First-principles data

Within r2SCAN meta-GGA, NbFeRuGa [F-43m] is found to have a gap slope with pressure of -3.9 meV/GPa, a calculated gap slope with log volume of 0.80 eV, a calculated least direct gap slope with log volume of -3.79 eV, a log moment slope with log volume of 15.1 and a hydrostatic bulk modulus of 202 GPa.

Within r2SCAN meta-GGA, Eu2GeB2O8 [Pbcn] is found to have a gap slope with pressure of 7.5 meV/GPa, a calculated gap slope with log volume of -0.96 eV, a calculated least direct gap slope with log volume of -0.96 eV, a log moment slope with log volume of 0.20 and a hydrostatic bulk modulus of 128 GPa.

Within r2SCAN meta-GGA, Sr3AgSbO6 [R-3c] is found to have a gap slope with pressure of 32.2 meV/GPa, a calculated gap slope with log volume of -3.29 eV, a calculated least direct gap slope with log volume of -3.52 eV and a hydrostatic bulk modulus of 102 GPa.

Within r2SCAN meta-GGA, Cu2MnSnSeS3 [Cm] is found to have a gap slope with pressure of 28.6 meV/GPa, a calculated gap slope with log volume of -1.98 eV, a calculated least direct gap slope with log volume of -1.98 eV, a log moment slope with log volume of 0.10 and a hydrostatic bulk modulus of 69.3 GPa.

Within r2SCAN meta-GGA, CdGaON [Pca21] is found to have a gap slope with pressure of 19.0 meV/GPa, a calculated gap slope with log volume of -2.82 eV, a calculated least direct gap slope with log volume of -2.82 eV and a hydrostatic bulk modulus of 148 GPa.

PbFeO4 [P2/c] was studied in r2SCAN+U, where its gap slope with pressure equals 7.4 meV/GPa, its calculated gap slope with log volume equals -1.09 eV, its calculated least direct gap slope with log volume equals -1.81 eV, its log moment slope with log volume equals 0.31 and its hydrostatic bulk modulus equals 148 GPa.

Within r2SCAN+U, CoGaO3 [R-3] is found to have a gap slope with pressure of 10.9 meV/GPa, a calculated gap slope with log volume of -2.72 eV, a calculated least direct gap slope with log volume of -2.88 eV and a hydrostatic bulk modulus of 249 GPa.

KTb2CuS4 [Cmcm] was studied in r2SCAN meta-GGA (remark: 4f levels left out), where its gap slope with pressure equals -36.3 meV/GPa, its calculated gap slope with log volume equals 2.10 eV, its calculated least direct gap slope with log volume equals 1.68 eV and its hydrostatic bulk modulus equals 57.7 GPa.

Within r2SCAN+U+rVV10, K4MnCl6 [Im-3m] is found to have a gap slope with pressure of 110 meV/GPa, a calculated gap slope with log volume of -1.69 eV, a calculated least direct gap slope with log volume of -2.15 eV, a log moment slope with log volume of 0.01 and a hydrostatic bulk modulus of 15.5 GPa.

Cs2GeF6 [Fm-3m] was studied in r2SCAN meta-GGA, where its gap slope with pressure equals 134 meV/GPa, its calculated gap slope with log volume equals -2.50 eV, its calculated least direct gap slope with log volume equals -2.50 eV and its hydrostatic bulk modulus equals 18.6 GPa.

Ba5Ta2O10 [Cmc21] was studied in r2SCAN meta-GGA, where its gap slope with pressure equals -45.8 meV/GPa, its calculated gap slope with log volume equals 3.25 eV, its calculated least direct gap slope with log volume equals 2.65 eV and its hydrostatic bulk modulus equals 70.8 GPa.

Cu6GaO8Cl [Fm-3m] was studied in r2SCAN meta-GGA, where its gap slope with pressure equals -1.0 meV/GPa, its calculated gap slope with log volume equals 0.17 eV, its calculated least direct gap slope with log volume equals 0.62 eV, its log moment slope with log volume equals 0.35 and its hydrostatic bulk modulus equals 170 GPa.

Within r2SCAN+U+rVV10, CoBr2·4H2O [P21/c] is found to have a gap slope with pressure of -50.5 meV/GPa, a calculated gap slope with log volume of 0.92 eV, a calculated least direct gap slope with log volume of 0.65 eV, a log moment slope with log volume of -0.01 and a hydrostatic bulk modulus of 18.3 GPa.

CsAsF6 [R-3] was studied in r2SCAN meta-GGA, where its gap slope with pressure equals 63.4 meV/GPa, its calculated gap slope with log volume equals -0.95 eV, its calculated least direct gap slope with log volume equals -1.80 eV and its hydrostatic bulk modulus equals 15.0 GPa.

CdO [R3m] was studied in r2SCAN meta-GGA, where its gap slope with pressure equals -0.9 meV/GPa, its calculated gap slope with log volume equals 0.10 eV, its calculated least direct gap slope with log volume equals 0.10 eV and its hydrostatic bulk modulus equals 106 GPa. Experimentally, CdO (Fm-3m) has a bulk modulus of 147 GPa (powder, high-pressure X-ray diffraction).

MoO(P2O7) [C2/m] was studied in r2SCAN+rVV10, where its gap slope with pressure equals 19.8 meV/GPa, its calculated gap slope with log volume equals -0.61 eV, its calculated least direct gap slope with log volume equals -0.61 eV and its hydrostatic bulk modulus equals 30.8 GPa.

Within r2SCAN+rVV10, AlSiTe3 [P-31m] is found to have a gap slope with pressure of -70.4 meV/GPa, a calculated gap slope with log volume of 1.65 eV, a calculated least direct gap slope with log volume of 0.44 eV and a hydrostatic bulk modulus of 23.4 GPa.

Within r2SCAN meta-GGA, LaAgZnAs2 [P3m1] is found to have a gap slope with pressure of 31.9 meV/GPa, a calculated gap slope with log volume of -2.36 eV, a calculated least direct gap slope with log volume of -2.36 eV and a hydrostatic bulk modulus of 74.0 GPa.

Within r2SCAN meta-GGA, Zn2Fe2OTe3 [P-4m2] is found to have a gap slope with pressure of -23.7 meV/GPa, a calculated gap slope with log volume of 1.40 eV, a calculated least direct gap slope with log volume of 1.77 eV, a log moment slope with log volume of 0.40 and a hydrostatic bulk modulus of 59.1 GPa.

Within r2SCAN+rVV10, MgHg2Cd2Te5 [I-4m2] is found to have a gap slope with pressure of 66.1 meV/GPa, a calculated gap slope with log volume of -2.78 eV, a calculated least direct gap slope with log volume of -2.78 eV and a hydrostatic bulk modulus of 42.0 GPa.

Within r2SCAN meta-GGA, CsAl3(Se2O5)3(SeO3)2 [P-62c] is found to have a gap slope with pressure of 59.2 meV/GPa, a calculated gap slope with log volume of -2.22 eV, a calculated least direct gap slope with log volume of -2.30 eV and a hydrostatic bulk modulus of 37.4 GPa.

Within r2SCAN+rVV10, SrSn5Te6 [C2/m] is found to have a gap slope with pressure of -57.0 meV/GPa, a calculated gap slope with log volume of 2.53 eV, a calculated least direct gap slope with log volume of 2.53 eV and a hydrostatic bulk modulus of 44.4 GPa.

Within r2SCAN+rVV10, C6H4BO2Br [C2/c] is found to have a gap slope with pressure of -227 meV/GPa, a calculated gap slope with log volume of 2.44 eV, a calculated least direct gap slope with log volume of 2.45 eV and a hydrostatic bulk modulus of 10.7 GPa.

Within r2SCAN+rVV10, ZrSe2Cl12 [Fdd2] is found to have a gap slope with pressure of 19.6 meV/GPa, a calculated gap slope with log volume of -0.26 eV, a calculated least direct gap slope with log volume of -0.24 eV and a hydrostatic bulk modulus of 13.4 GPa.